DFT results

UNi2P2 (#129)
functional: DFT-PBEsol
lowest ω_opt(Γ) (< 0 if imaginary): 26.47 cm⁻¹

Pb4Sb6S13 (#1)
functional: r2SCAN+rVV10
V/N: 24.8 Å³ per atom
observed: volume = 25.01 Å³/atom (diffraction)

Y2Ni2Si (#71)
functional: DFT (LDA)
electronic DOS in a window of about ±0.2 eV centered on the Fermi energy: 0.747 states/eV per atom

Mo3Pt3Co2 (#25), [001]–[100] shear strain: +3%
functional: BLYP
electronic DOS in a window of about ±0.2 eV centered on the Fermi energy: 1.000 states/eV per atom
spin polarization near the Fermi level: -20.17 %
maximum site-projected spin moment: 1.354 μB